Computed values

| formula | space group | system | method | remark | calculated E_g [eV] | lab value |
|---|---|---|---|---|---|---|
| AlGaSTe2 | Cc | - | r²SCAN | - | 2.13 | - |
| Lu2Ge2O7 (lutetium pyrogermanate) | C2/m | - | HSE | - | 5.74 | - |
| In3Al3NP5 | P3m1 | at 1.5 GPa | HISS | - | 0.68 | - |
| InRhTe2 | R-3m | cell parameters taken from AuRhTe2 | MS1 | - | 0.00 | - |
| Mg6TiO8 | Fm-3m | -0.75% uniaxial strain along [001] | LDA+U | - | 4.21 | - |
| Ge3Se4Sn | P3m1 | - | HISS | - | 0.47 | - |
| CaTiO3 (calcium titanium oxide) | R-3 | - | GW (G0W0 from r2SCAN) | - | 5.82 | CaTiO3 (orthorhombic, Pnma): band gap 3.6 eV |
| Li3MoO3F3 | R3 | - | HSE | - | 5.61 | - |
| Ag2Al2Se3Te | C2 | -2% (001) biaxial strain | MN15 | - | 3.56 | - |
| CuOSY | P4/nmm | - | r²SCAN | - | 1.96 | - |
| Gd3OSc | Pm-3m | +1.2% (001) biaxial strain | HSE | not the ground state | 0.00 | - |
| Rb2PbCl6 (rubidium hexachloroplumbate) | Fm-3m | - | HISS | - | 2.92 | - |
| In2GaAl2As5 | I-4m2 | on the lattice of In2GaAl2P5 | OFR2 | - | 1.30 | - |
| Al4As3P | Pmm2 | -4.5% uniaxial deformation along [001] | rSCAN | - | 1.39 | - |
| Be5Hf | P6/mmm | - | r²SCAN | - | 0.00 | - |
| CdHgS3SeZn2 | Amm2 | +2.25% biaxial strain parallel to (100), zero out-of-plane strain | GGA-PBEsol | - | 0.34 | - |
| GaH4Rb | F-43m | - | HSE | - | 5.92 | - |
| Ga5In2P6Sb | R3m | cell parameters taken from In2Ga5As6Sb | r²SCAN | - | 0.00 | - |
| Be3CdS4 | R3m | 0.5 GPa | HSE | - | 2.86 | - |
| AuCaCuLa | P3m1 | cell parameters taken from CaLaIrCu | r²SCAN | - | 0.00 | - |
| fluorite calcium fluoride | - | shear strain of +2.25% between the [110] and [001] directions | GGA-PBEsol | - | 7.25 | unstrained CaF2 (Fm-3m): band gap 12.0 eV (298 K) |
| MgMn3STe3 | C2 | - | HISS | doubtful | 2.75 | - |
| Ga7As4Sb3 | R3m | on the lattice of Al7As4Sb3 | HISS+SOC | doubtful: so small a gap may close between the k-points | 0.09 | - |
| wurtzite beryllium selenide | - | - | M11 | - | 8.22 | BeSe (adamantine, F-43m): band gap 4.3 eV (300 K) |
| Cs3F4Tl | R3m | -2% (0001) biaxial strain | HSE | - | 5.18 | - |
| C3Si5 | I-42m | uniaxially strained by +3% along [001], zero transverse strain | HSE | - | 1.01 | - |
| GaIn3S2Te2 | Cm | - | evGW@r2SCAN | - | 1.58 | - |
| H2HfSe | Pmn21 | - | LDA | - | 0.00 | - |
| CuInS2 (copper indium sulfide) | Pmn21 | - | r2SCAN+D3(BJ)-ATM | - | 0.00 | CuInS2 (chalcopyrite, I-42d): band gap 1.53 eV (single crystal, 300 K, spectroscopic ellipsometry) |
| CN2Zr4 | I-4m2 | - | GGA-PBEsol | - | 0.00 | - |
| N2O (laughing gas) | Pnma | 2 GPa | HSE06+D3 | - | 7.45 | - |
| GaN6Sc5 | Pmmm | - | HSE | - | 1.35 | - |